DFT results

Measurements on BiOI (P4/nmm) find a volume of 24.16 Å³/atom (diffraction).
Q: What does r²SCAN+rVV10 give for tetragonal bismuth(III) oxyiodide (space group P4/nmm)?
A: The cell volume per atom is 24.5 Å³/atom.

Q: What does r²SCAN give for TbCrSi (space group Pnma) (remark: 4f moments left out)?
A: The magnetic moment per atom is 0.00 μB per atom.

Task: estimate the r²SCAN+rVV10 result for the (100) face of BaPd2Bi2 (space group P2_1/m).
Answer: γ_surf 0.79 J/m^2

Task: estimate the r²SCAN result for bismuth orthophosphate (space group I4_1/amd).
Answer: optical dielectric constant calculated with r2SCAN 3.93

Q: What does r²SCAN give for a helium interstitial defect in Ti8C2N3 (space group C2/m)?
A: The binding energy of a single interstitial He atom is -2.86 eV, the excess volume of the cell with one added He atom over the pristine cell is 5.1 Å^3 and the ΔM_tot of the cell on adding one He atom is 0.00 μ_B.

Q: What does r²SCAN give for RbCaReO5 (space group Cmcm)?
A: The largest {hkl} Wulff area fraction is 74 %, the flatness of the crystal's equilibrium form is 6.65, the elongation of the Wulff shape is 1 and the 5 nm particle formation energy is -2.293 eV atom⁻¹.

Q: What does r²SCAN give for the (111) face of NbGaSi (space group Cmcm)?
A: The work function φ is 4.26 eV.

Q: What does r²SCAN give for Tl3PbAl7S13 (space group R3c)?
A: The G is 11 GPa and the Young modulus is 27 GPa.